trigonal Ba(BF₄)F (space group P3) | r2SCAN+rVV10 | volume: 13.4 Å³/atom
monoclinic Ta₂MoH₂ (space group C2) | r2SCAN | volume: 11.3 Å³/atom
trigonal LiYCu₂P₂ (space group P-3m1) | r2SCAN | volume: 14.9 Å³/atom
trigonal Li₃Ca₃As₂N (space group P31m) | r2SCAN | volume: 18.8 Å³/atom
rhombohedral cadmium(II) chloride (space group R-3m) | r2SCAN+D4 | volume: 25.1 Å³/atom [measured: volume = 24.94 Å³/atom (diffraction)]
cubic Cs₂MgBeCl₆ (space group Fm-3m) | HSE06 | volume: 24.2 Å³/atom
orthorhombic CsTa₂O₅F (space group Imma) | r2SCAN+rVV10 | volume: 16.1 Å³/atom
hexagonal barium iodide (space group P-62m) | r2SCAN+rVV10 | volume: 41.4 Å³/atom [measured: BaI2 (Pnma): volume = 42.18 Å³/atom (diffraction)]
LiAcTi2O6 (space group Pmm2) | r2SCAN+rVV10 | volume: 12.1 Å³/atom
tetragonal SrPd₂As₂ (space group I4/mmm) | r2SCAN | volume: 19.9 Å³/atom
tetragonal rubidium tribromide (space group I4/mcm) | r2SCAN | volume: 37.9 Å³/atom
orthorhombic potassium triselenide (space group Cmc2₁) | r2SCAN | volume: 30.9 Å³/atom [measured: volume = 30.89 Å³/atom (diffraction)]